beryllium telluride (BeTe) (F-43m) / PBEsol (remark: without LO-TO splitting) / highest Γ-point phonon frequency: 472 cm⁻¹ [experiment: BeTe (F-43m): highest zone-centre phonon = 461 cm⁻¹ (film, Raman scattering)]